Simulation summary

- α-germanium(II) sulfide: TPSS theoretical smallest direct gap 1.198 eV [measured: smallest direct gap 1.6 eV (single crystal, room-temperature absorption)]
- orthorhombic BaPbHf<sub>2</sub>O<sub>6</sub> in Pmm2: GW (G₀W₀@PBEsol) theoretical smallest direct gap 4.722 eV
- LiAg7O4 in C2/m, +3% biaxial strain in the (100) plane: revPBE theoretical smallest direct gap 0.317 eV
- GeSi3O8 in C2: HSE06@PBE theoretical smallest direct gap 6.401 eV
- monoclinic Ge<sub>2</sub>Sc<sub>2</sub>Te<sub>5</sub> in Cm: DFT-HSE06 theoretical smallest direct gap 1.743 eV
- monoclinic ordered Ge<sub>0.4</sub>Si<sub>0.6</sub> in C2/m, (001) biaxial strain, ε = +1.2%: DFT-PBEsol theoretical smallest direct gap 0.685 eV
- indium(II) telluride (InTe), freestanding sheet: DFT-PBEsol theoretical smallest direct gap 1.660 eV
- orthorhombic ordered Mo<sub>0.75</sub>W<sub>0.25</sub>Se<sub>2</sub> in Pmm2: DFT (LDA) theoretical smallest direct gap 1.007 eV
- trigonal ordered Sn<sub>0.25</sub>Ge<sub>0.75</sub> in P3m1: DFT-HSE06 (remark: doubtful: the k-points may have missed a band edge, or a crossing of bands) theoretical smallest direct gap 0.397 eV
- monoclinic ordered GeS<sub>0.5</sub>Te<sub>0.5</sub> in Cm: GW (G₀W₀@PBE) theoretical smallest direct gap 0.789 eV
- trigonal ordered WSe<sub>1.5</sub>Te<sub>0.5</sub> in P3m1, +1% (0001) biaxial strain, out-of-plane dimension fixed: DFT (LDA) theoretical smallest direct gap 0.984 eV
- Al2AsSb in P3m1, -1% uniaxial strain along [1-100]: PBEsol0 theoretical smallest direct gap 1.737 eV
- tetragonal bismuth scandium oxide (BiScO<sub>3</sub>) in I4/mcm: DFT-HSE06 theoretical smallest direct gap 2.176 eV
- orthorhombic TiWO<sub>5</sub> in Pmc2<sub>1</sub>: HSEsol theoretical smallest direct gap 2.005 eV
- ScTaO4 in Pc, at 12 GPa: PBE0 theoretical smallest direct gap 5.929 eV
- rhombohedral ZrRuN<sub>2</sub> in R-3m, uniaxial strain ∥ [11-20]: +3%, transverse dimensions constant: DFT-PBEsol theoretical smallest direct gap 0.684 eV
- laffittite (AgHgAsS<sub>3</sub>), (010) biaxial strain, ε = -0.8%: DFT (LDA) theoretical smallest direct gap 1.125 eV [measured: unstrained AgHgAsS3 (Cc): optical gap 1.9 eV (at an unstated temperature)]
- AlGaPAs in Pmc21, at 2 GPa: HSE06@PBE theoretical smallest direct gap 2.046 eV
- tetragonal GeBi<sub>2</sub>Te<sub>4</sub> in I-4m2: PBE0 (remark: doubtful: the step to a band edge, which was taken from another method's bands, may not hold here) theoretical smallest direct gap 0.932 eV [measured: GeBi2Te4 (R-3m): band gap 0.23 eV]
- alpha-Ga2O3 in R-3c: PBEsol+D3 theoretical smallest direct gap 2.926 eV [measured: smallest direct gap 5.3 eV (α (corundum))]
- tetragonal BaAl<sub>2</sub>TiO<sub>6</sub> in P4/mmm, lattice fixed to that of BaAl<sub>2</sub>HfO<sub>6</sub>: DFT-PBEsol theoretical smallest direct gap 0.901 eV
- Ba2SrHf3O9 in P4/mmm: HSEsol theoretical smallest direct gap 5.313 eV
- orthorhombic scandium sesquiselenide (Sc<sub>2</sub>Se<sub>3</sub>) in Pnma, (100) biaxial strain, ε = -2%: DFT-r2SCAN theoretical smallest direct gap 0.430 eV [measured: unstrained Sc2Se3 (Fddd): band gap 2.13 eV]
- cubic Sr<sub>2</sub>CaMoO<sub>6</sub> in Fm-3m, external pressure of 2 GPa: DFT-PBEsol theoretical smallest direct gap 2.157 eV [measured: Sr2CaMoO6 (P21/c) at ambient pressure: optical gap 2.7 eV (at room temperature, from the onset of optical absorption)]